Cs2K2B10O17 (C2/c): calculated and measured properties

Volume. Calculations give 13.41 Å³/atom with r2SCAN. Experiment gives 13.21 Å³/atom (diffraction).